Magnesium-site indium (site 1 of 4) in Mg6CuSn [Amm2] (4.17% In doping) was studied in DFT-PBE, where its lattice parameter a equals 5.056 Å, its b-axis lattice constant equals 6.205 Å, its cell parameter along the c axis equals 10.89 Å, its mean distance between the dopant and its 12 nearest neighbours equals 3.181 Å and its change in average atomic volume equals 0.197 %. Within DFT (LDA), ordered Zr0.5Ti0.5Si [Pmc21] is found to have a DOS near EF (about ±0.2 eV) of 0.312 states/eV per atom. LaCeB4C4 [P4/m] was studied in SevenNet-0 (machine-learned potential), where its E_f equals -0.51 eV per atom. Within PET-MAD-S 1.6 (machine-learned potential), zinc-site copper in Li2ZnGe [F-43m] (1 in every 8 substituted) is found to have a ΔE_sub of -0.10 eV. Within SevenNet-0 (machine-learned potential), aluminum-site indium (4-fold site) in sillimanite (Al2SiO5) (1 in every 8 substituted) is found to have a ΔE_sub of 4.84 eV. Within DFT-PBE, the (111) PtCu3 surface [Pm-3m] (slab thickness = 6.5 Å) (remark: doubtful) is found to have a DOS near EF (about ±0.2 eV) of 0.348 states/eV per atom. Within DFT-PBEsol, In2Ga2N3As [Cm] is found to have a DOS near EF (about ±0.4 eV) of 0.124 states/eV per atom and a ΔE_mix vs. Cm In4N3As and Cm Ga4N3As of 91.53 meV atom⁻¹. Experiment gives Mo (bcc, Im-3m) a mean surface energy of 2.2 J/m². Within MEAM (force field), the (111) molybdenum surface [Im-3m] (slab thickness = 6.3 Å) is found to have a surface formation energy of 3.00 J/m^2. Within Stillinger-Weber (force field), Cd2ZnTe3 [Pm] is found to have an elastic Debye temperature θD of 196.2 K. CsRbMg2Br3I3 [P-6m2] was studied in DFT-PBEsol, where its volume per atom equals 36.2 A^3/atom. A neutral manganese vacancy in La2MnFeSi2 [P-4m2] (24 atoms per supercell) was studied in DFT-PBE, where its mean outward NN displacement Δr around the defect equals -0.243 Å and its maximum displacement of a host atom from its unrelaxed position equals 0.306 Å. In experiments on bulk GeO2 (hexagonal, quartz type, P3121), the band gap is 6.6 eV. The (0001) surface of alpha-quartz GeO2 [P3121] (9.6 Å film) was studied in HSEsol, where its calculated energy gap equals 5.08 eV. Within DFT-PBEsol, the (010) surface of NbMo [Cmmm] (9.1 Å film) is found to have an average nearest-neighbor distance ⟨dNN⟩ of 2.706 Å, a film thickness (nucleus to nucleus) of 6.822 Å and a minimum interatomic distance of 2.660 Å. the (100) ordered Si0.5Sn0.5 surface [Ama2] (H-terminated 8.4 Å slab) was studied in DFT-PBEsol, where its distance between the slab's top and bottom atomic planes, not counting H equals 6.885 Å and its shortest distance between non-H atoms equals 2.373 Å. Within DFT (LDA), CdGeBi2 [P-4m2] (remark: doubtful: the k-mesh, or the interpolation on it, may be too coarse) is found to have a lattice parameter a of 4.373 Å and a cell parameter along the c axis of 5.576 Å. Li3Al2GaO6 [C2/m] was studied in LDA (VWN), where its average electron effective mass equals 0.52 m_0. In experiments on the (110) surface of AlSb (F-43m), the electron affinity is 3.6 eV (single crystal, (110) face, 300 K). Within vdW-DF-C09, the (110) B3 aluminium antimonide surface (slab thickness = 10.9 Å) is found to have a CBM depth below vacuum of 4.18 eV. As measured, ZrO2 (phase not stated) has an electron affinity of 2.5 eV. Within DFT-PBE, the (100) tetragonal zirconium(IV) oxide surface (slab thickness = 9.0 Å) is found to have a CBM depth below vacuum of 2.03 eV. Within DFT-PBEsol, Sc3AlGa2N6 [C2/m] (remark: doubtful) is found to have an average electron effective mass of 0.45 m_0. Experiment gives W0.5Mo0.5SSe (alloy, P63/mmc) an optical gap of 1.74 eV (nanostructure, UV-Vis absorbance). An isolated sheet of ordered W0.5Mo0.5SSe [Cm] (2 layers thick) was studied in DFT-PBE, where its calculated energy gap equals 1.12 eV. ordered Si0.5Ge0.5O2 [C2221] was studied in PBE+D3(BJ), where its calculated energy gap equals 4.26 eV. Within PBE+D3(BJ), an isolated sheet of ordered Mg0.5Zn0.5Cl2 [C2/m] (2 layers thick) is found to have a CBM depth below vacuum of 3.16 eV. SnPI [Cm] was studied in DFT-PBEsol, where its volume per atom equals 30.3 A^3/atom. Within PBE+D3, an isolated sheet of ordered AlSe0.5S0.5 [R3m] (4 layers thick) (remark: doubtful) is found to have an ionisation energy of 5.45 eV.